Simulation summary

NaSbTi2O6 [C2/m, #12]
functional: r²SCAN+D3(BJ)-ATM
volume per atom: 14.5 Å³/atom

ordered Ga0.25Al0.75N [P-43m, #215]
functional: PBEsol
remark: without LO-TO splitting
ω_max(Γ): 703 cm^-1

BiRh4Zr4Sb3 [P-43m, #215]
functional: PBEsol
harmonic mean of the directional hole effective masses: 0.423 m_0
G_VRH: 65.69 GPa
VRH-averaged elastic modulus E: 171.7 GPa
maximum zone-centre phonon frequency ω_max of the modelled cell: 223.8 cm^-1
enthalpy of mixing ΔH_mix from the F-43m end members ZrRhSb and ZrRhBi: 1.668 meV/atom
isotropic Poisson ratio (VRH): 0.307

LiNa3Cs2SbAs [Pm, #6]
functional: LDA
v_t (polycrystal): 1.474 km/s
θ_D from the mean sound velocity: 154.7 K

RhIr2V [P4/mmm, #123], biaxially strained by +1% in the (110) plane
functional: r2SCAN
lattice parameter a: 3.818 angstrom
lattice parameter c: 3.812 angstrom
density ρ: 16.09 g cm⁻³
nearest-neighbor distance averaged over all atoms: 2.679 angstrom
shortest center-to-vertex distance in the V coordination polyhedron: 2.679 angstrom
largest V–ligand distance in the first coordination shell: 2.720 angstrom

Mo4W2TaTi [P4/mmm, #123]
functional: PBEsol
N(E) within ~0.2 eV of E_F: 0.559 states/eV per atom
G_VRH: 109.3 GPa
VRH-averaged elastic modulus E: 287.9 GPa
elastic stiffness coefficient c11: 400.0 GPa
elastic stiffness coefficient c12: 214.5 GPa
elastic stiffness coefficient c13: 168.2 GPa

Pd2Si [P4/nmm, #129]
functional: PBEsol
volume per atom: 14.3 Å³/atom
measured: Pd2Si (P-62m): volume = 13.94 Å³/atom (diffraction)

NaO [P-62m, #189]
functional: r2SCAN
lowest zone-center optical phonon frequency (negative if imaginary): 162.8 cm^-1
mean κ_lat (T = 300 K): 4.878 W m-1 K-1
phonon thermal conductivity κ_ph in the plane normal to c at room temperature: 4.910 W m-1 K-1
κ_L,c(300 K): 4.815 W m-1 K-1
isotopically pure lattice thermal conductivity κ_pure at room temperature, averaged over x, y and z: 4.879 W m-1 K-1

Sn2ClF5 [I4mm, #107]
functional: HSE06
enthalpy of formation: -2.22 eV per atom

TlAsS2 [R3m, #160]
functional: WC
volume per atom: 22.1 Å³/atom
measured: TlAsS2 (P21/c): volume = 25.76 Å³/atom (diffraction)

zinc blende BeSe, biaxially strained by +0.5% in the (001) plane
functional: PBEsol
remark: without LO-TO splitting
ω_max(Γ): 505 cm^-1
measured: BeSe (F-43m): highest zone-centre phonon = 501 cm⁻¹ (film, Raman scattering)

Ni3V2 [I4/mmm, #139]
functional: r2SCAN
calculated band gap E_g: 0.00 eV

BaPdCdGa [R3m]
functional: r²SCAN+SOC
N(E) within ~0.2 eV of E_F: 0.573 states/eV per atom
mean carrier speed at the Fermi energy: 5.088 10⁵ m/s

Mo2VZr2 [R-3m, #166]
functional: PET-MAD-S 1.6 (machine-learned potential)
lowest zone-center optical phonon frequency (negative if imaginary): 142.5 cm^-1

GaNi2La [R-3m, #166]
functional: HSE06
enthalpy of formation: -0.54 eV per atom

TaScO4 [I41/a, #88]
functional: PBEsol
harmonic mean of the directional hole effective masses: 1.615 m_0